Calculated properties

formula & symmetry & expt. & method & volume [Å³/atom] \\
\hline
PuPt & Cmcm & - & DFT (r2SCAN) & 23.2 \\
alpha-lithamide & I-4 & volume 8.15 Å³/atom (diffraction) & DFT (r2SCAN) & 7.8 \\
BaV3O8 & P-1 & - & r2SCAN+U & 13.3 \\
K7Nb(SO4)6 & R-3 & volume 16.04 Å³/atom (diffraction) & DFT (r2SCAN) & 16.3 \\
Ba2P7Br & P21/m & - & r2SCAN+rVV10 & 25.6 \\
Cs2Cd(SeO3)2 & R-3m & volume 18.52 Å³/atom (298 K, diffraction) & DFT (r2SCAN) & 18.8 \\
KCo2Se2 & I4/mmm & - & DFT (r2SCAN) & 20.9 \\
Tl3InF6 & Fm-3m & - & DFT (r2SCAN) & 20.1 \\
NdTeCl & P4/nmm & - & r2SCAN+rVV10 & 27.1 \\
AsP2O7 & P1 & - & DFT (r2SCAN) & 12.5 \\
Ag5(BF4)F4 & I-4 & - & DFT (r2SCAN) & 14.7 \\
PbB4O7 (lead tetraborate) & Pmn2_1 & volume 8.58 Å³/atom (293 K, diffraction) & DFT (r2SCAN) & 8.6 \\